DFT results

- HgCdSSe (Pmm2, no. 25): PET-OMAD-S (machine-learned potential) shear modulus (VRH average) 14.27 GPa, polycrystalline Young's modulus (Hill) 39.37 GPa, ν (Hill average) 0.379, longitudinal sound velocity v$_l$ (polycrystalline) 3.335 km/s, S-wave velocity of the polycrystalline material 1.471 km/s, elastic Debye temperature θ$_D$ 165.4 K
- B19 VPt, +3% uniaxial strain along [001]: r2SCAN maximum distance from Pt to its first-shell neighbors 2.861 Å, mean transverse normal strain -0.732 %
- Mg$_2$Sb$_2$SeS$_3$I$_2$ (Cm, no. 8): PBEsol static relative permittivity 29.5
- CaPtGa6 (P4/mmm): PBEsol room-temperature resistivity 18.9 μΩ·cm
- La$_2$C (P$\bar{3}$m1, no. 164), on the lattice of Y2C: r2SCAN+D3(BJ)-ATM ρλ perpendicular to the c-axis 51.92 10⁻¹⁶ Ω m², ρλ along the c-axis 41.38 10⁻¹⁶ Ω m²
- yttrium copper tungsten oxide YCuW2O8 (P-1, #2): PBEsol cell volume per atom 12.8 A^3/atom; vs measured: YCuW2O8 (P1): volume = 12.59 Å³/atom (diffraction)
- ZnIn$_2$SnN$_4$ (I$\bar{4}$, no. 82): r2SCAN lowest q = 0 optical phonon frequency ν$_{opt}$ (minus sign if imaginary) 128.3 cm-1
- SrCd2Bi2 (P-3m1): HSE12s N(E) within ~0.2 eV of E$_F$ 0.031 states/eV per atom, shear modulus (VRH average) 17.88 GPa, polycrystalline Young's modulus (Hill) 46.03 GPa, ν (Hill average) 0.287, longitudinal sound velocity v$_l$ (polycrystalline) 2.847 km/s, S-wave velocity of the polycrystalline material 1.556 km/s
- CaY2SnN (P4/mmm): rSCAN cell volume per atom 22.2 A^3/atom
- InScAl$_3$N$_5$ (R3m, no. 160): r2SCAN lowest q = 0 optical phonon frequency ν$_{opt}$ (minus sign if imaginary) 71.28 cm-1, average high-frequency dielectric constant 5.247, polarization-averaged long-wavelength refractive index 2.291
- LiBaSrCuO$_4$ (Pmmm, no. 47): RPA@r2SCAN formation energy per atom -2.08 eV per atom
- HfZr2N (C2), +0.5% uniaxial strain along [100]: MACE-MPA-0 (machine-learned potential) (remark: without LO-TO splitting) highest Γ-point phonon frequency 472 cm-1
- aluminum monoxycarbide (Al$_2$CO) (P$\bar{4}$m2, no. 115): TM formation energy per atom -1.28 eV per atom
- Ba$_3$MgO$_4$ (Pmmm, no. 47): HSE06+BSE real part of the complex refractive index at 589 nm with excitonic effects 2.138
- Ag4SnSb (P4/mmm), +1.5% biaxial strain in the (110) plane: r2SCAN N(E) within ~0.2 eV of E$_F$ 0.338 states/eV per atom, mean in-plane normal stress in the tension-positive convention 1.116 GPa
- Ag$_2$Al$_2$SeS$_3$ (C2, no. 5): r2SCAN S-wave velocity of the polycrystalline material 2.150 km/s, elastic Debye temperature θ$_D$ 257.7 K